Compound & Space group & Method & Remark & Calculated band gap [eV] & observed \\
\hline
tetragonal LaVO4 & I41/amd & HSE06+D3 & - & 4.68 & LaVO4 (P21/c): optical gap = 3.4 eV (roughly, from a Tauc plot that assumes an indirect gap, at room temperature, by diffuse reflectance, on a polycrystal) \\
Bi$_2$OTe$_2$ & P4/nmm & rev-vdW-DF2 & - & 0.40 & - \\
ordered Mg$_{0.5}$Hg$_{0.5}$Se$_{0.5}$S$_{0.5}$ & P3m1 & HSE06 & - & 1.28 & - \\
Li$_4$Ca$_3$P$_4$ & Immm & DD-RSH-CAM & - & 0.68 & - \\
rocksalt YAs & - & r2SCAN+rVV10 & - & 0.00 & - \\
ordered BaHf$_{0.5}$Ti$_{0.5}$O$_3$ & P4mm & HSE06 & - & 4.10 & BaHf0.5Ti0.5O3 (alloy, amorphous): optical gap = 4.6 eV (film, direct allowed transition fit, spectroscopic ellipsometry) \\
AgTeO$_3$ & P2$_1$/m & r2SCAN & - & 1.75 & - \\
Al$_5$Sb$_3$Te$_3$ & Pmm2 & HSE06 & - & 1.50 & - \\
orthorhombic LaGaO3 & Pnma & r2SCAN+rVV10 & - & 4.39 & band gap = 4.4 eV (orthorhombic perovskite) \\
IrSbSe$_4$ & P$\bar{1}$ & HSE06 & - & 0.99 & - \\
Ag$_2$HgGeSeS$_3$ & Cm & HSE06 & - & 1.10 & - \\
AgPtO$_2$ & P2/m & r2SCAN & - & 0.64 & - \\
LiSrSb & Pnma & HSE06 & - & 1.15 & - \\
zincblende BeSe & - & r2SCAN+rVV10 & - & 3.05 & band gap = 4.0 eV \\
BaSrPb2O6 & Pmc21 & DD-RSH-CAM with spin-orbit coupling & - & 1.39 & - \\
zincblende ZnS & - & TASK & - & 3.81 & band gap = 3.6 eV (β, 0 K) \\
MgHfN$_2$ & R$\bar{3}$m & DD-r2SCANH with spin-orbit coupling & - & 2.40 & - \\
Ba$_2$CoTeO$_6$ & C2/m & HSE06 & - & 3.54 & - \\
Ho$_2$S$_3$ & R$\bar{3}$c & HSE06 & 4f levels left out & 3.42 & Ho2S3 (monoclinic, P21/m): band gap = 2.58 eV \\
Y$_2$SnSe & I4$_1$/amd & HSE06 & - & 0.00 & - \\
MgO & - & HSE06 & - & 6.54 & band gap = 7.7 eV (approximate) \\
Mo4O11 & Pc & r2SCAN+U & - & 0.68 & - \\
Ag$_2$SnTe$_2$S & Cc & HSEsol & - & 0.33 & - \\
Hg$_2$GeSe$_4$ & I$\bar{4}$2m & HSE06 & - & 1.40 & Hg2GeSe4 (low-temperature tetragonal, I-4): band gap = 1.17 eV \\